Computed values

compound	symmetry	system	theory	remark	result	experiment
orthorhombic Cu2HgGeTe4	Aem2, no. 39	-	PBEsol	-	average volume per atom 28.3 A^3/atom	-
rhombohedral ordered SnS0.4Se0.4Te0.2	R3m, no. 160	+1.6% biaxial strain in the (10-10) plane	r2SCAN	-	elastic strain energy 2.180 meV/atom; direction-averaged in-plane stress σ_ip (positive for tension) 0.788 GPa	-
Fe5PtZnNi3	P4mm	-	PET-OMat-S (machine-learned potential)	without LO-TO splitting	maximum zone-center phonon frequency (no LO-TO splitting) 270 1/cm	-
Kr	Fm-3m	-	rVV10	-	average volume per atom 42.3 A^3/atom	-
Cs3Fe2NiF9	C2	-	r2SCAN	-	net magnetic moment μ 0.13 μB/atom	-
InB4P3Sb2	R3m	-	LDA	-	average DOS within approximately ±0.2 eV of the Fermi level 0.092 states/eV per atom	-
hexagonal FeB	P-6m2, no. 187	+1.5% uniaxial strain along [1-100], other dimensions held	r2SCAN+rVV10	-	average DOS within approximately ±0.2 eV of the Fermi level 0.414 states/eV per atom; mean Fermi velocity ⟨v_F⟩ 3.865 10⁵ m/s; elastic strain energy 2.730 meV/atom; σ (uniaxial, tension positive) 7.228 GPa	-
monoclinic FeSbO4	C2, no. 5	-	PBEsol	-	electron effective mass 3.09 m_0	-
PbS	Cmcm	at 4 GPa	rev-vdW-DF2	-	electron effective mass 0.15 m_0	PbS (Fm-3m) at ambient pressure: electron mass = 0.1 m_e
rhombohedral C4Cl3CoO4Ge	R3, no. 146	at 1 GPa	r2SCAN+D3(BJ)	-	relative volume change -7.515 %	-
CsCl-type PbTe	-	-	HSE06	-	average DOS within approximately ±0.2 eV of the Fermi level 0.440 states/eV per atom; mean Fermi velocity ⟨v_F⟩ 6.581 10⁵ m/s	-
monoclinic ordered NbMo2.5W2.5	P2/c, no. 13	+0.5% biaxial strain in the (001) plane	HSE06	-	average DOS within approximately ±0.4 eV of the Fermi level 0.372 states/eV per atom; elastic strain energy 1.442 meV/atom; direction-averaged in-plane stress σ_ip (positive for tension) 2.868 GPa	-
orthorhombic Ag2SiSe2S	Cmc2_1, no. 36	-	HSE06	-	formation enthalpy -0.39 eV atom⁻¹	-
orthorhombic TaNbB3	Amm2, no. 38	+0.5% uniaxial strain along [010]	r2SCAN	-	largest Nb–ligand distance in the first coordination shell 2.555 angstrom; avg. transverse strain ε_T -0.123 %	-
Sc2PtAl4Ge2	I4/mmm	-	r2SCAN	-	average DOS within approximately ±0.2 eV of the Fermi level 0.350 states/eV per atom	-
tetragonal Ba3V2O6	I4/mmm, no. 139	-	MACE-MPA-0 (machine-learned potential)	without LO-TO splitting	maximum zone-center phonon frequency (no LO-TO splitting) 501 1/cm	-
tetragonal ZrPt2Ga	P4_2/mmc, no. 131	-	r2SCAN	-	calculated band gap 0.00 eV	-
trigonal NiAu3InBi	P3m1, no. 156	-	PET-OMat-S (machine-learned potential)	-	C11 106.1 GPa; C12 120.9 GPa; C13 72.67 GPa; C33 75.28 GPa; C44 11.67 GPa	-
tetragonal TiW2Al5	P4/mmm, no. 123	+0.5% uniaxial strain along [110]	HSE06	-	calculated band gap 0.00 eV	-
In3Ga2Sb5	I-4m2	+4.5% shear strain between [110] and [001]	r2SCAN	-	elastic strain energy 6.756 meV/atom; shear stress 1.478 GPa	-
Co5CuAl4	P4/mmm	on the lattice of Ir5CuAl4	PBEsol+DMFT	-	maximum long-time d-shell magnetic moment in the paramagnetic phase 0.675 μ_B; maximum short-time (τ = 0) d-shell moment 1.537 μ_B; ratio of the quasiparticle effective mass to the band mass 2.046	-
Y4HfZr3O14	R-3m	-	r2SCAN	-	average volume per atom 13.1 A^3/atom	-
trigonal Rb2CuNiCl6	P-3m1, no. 164	-	LDA	-	net magnetic moment μ 0.10 μB/atom	-
cubic FeCo2Pb	Fm-3m, no. 225	on the lattice of FeCo2Ga	BEEF-vdW	-	average DOS within approximately ±0.2 eV of the Fermi level 1.516 states/eV per atom; mean Fermi velocity ⟨v_F⟩ 1.713 10⁵ m/s; spin polarization around the Fermi energy -76.71 %; C11 306.7 GPa; C12 332.2 GPa; C44 97.79 GPa	-
rhombohedral Cr2AlC	R3m, no. 160	-	HSE06	-	B_0 217 GPa	Cr2AlC (P63/mmc): bulk modulus = 166 GPa (compression in a diamond-anvil cell)
CSe2	P42/mnm	at 0.5 GPa	PET-OMat-S+D3(BJ) (machine-learned potential)	doubtful: it relaxed to a cell whose proportions differ from the given one's by over 8%	average volume per atom 28.3 A^3/atom	-
hexagonal ZrNbMo2S8	P-6m2, no. 187	-	r2SCAN+D3(BJ)	-	average DOS within approximately ±0.4 eV of the Fermi level 0.300 states/eV per atom	-
monoclinic C8H10N2	P2_1/c, no. 14	at 2 GPa	rVV10	-	calculated band gap 5.66 eV	-
tetragonal Ti2Rh	I4/mmm, no. 139	-	PBEsol	-	formation enthalpy -0.63 eV atom⁻¹	-
monoclinic LiAuH2S2	Pm, no. 6	-	optB86b-vdW	-	electron effective mass 0.25 m_0	-
orthorhombic LiRu2P	Cmcm, no. 63	-	r2SCAN	-	theoretical density 7.761 g/cc; mean nearest-neighbor separation 2.331 angstrom; lattice parameter along the a axis 3.049 angstrom; b-axis lattice constant 10.41 angstrom; cell length c 6.474 angstrom; mean Li-site bond distance (CN = 13) 2.765 angstrom	-
cubic HfRh3B	Pm-3m, no. 221	-	PET-MAD-S 1.6 (machine-learned potential)	-	average volume per atom 13.8 A^3/atom	-